Simulation summary

cubic TaBiBa₂O₆ [#225], uniaxial strain ε = +3% along [111]
functional: HSE06@PBE
calculated smallest direct gap: 3.655 eV
experiment: TaBiBa2O6 (R-3): band gap = 3.2 eV (film, 40 nm, optical absorption)

PbCdS2 [R3m], on the lattice of PbCdSe2
functional: HSE06@PBE
calculated smallest direct gap: 2.505 eV

BiCu₃S₃ [#19]
functional: hybrid DFT (HSE06)
calculated smallest direct gap: 1.546 eV
experiment: BiCu3S3 (P212121): smallest direct gap = 1.18 eV (film, 80 K, optical absorption onset)

YAlO₃ (yttrium orthoaluminate) [#167]
functional: PBE0@PBE
calculated smallest direct gap: 7.750 eV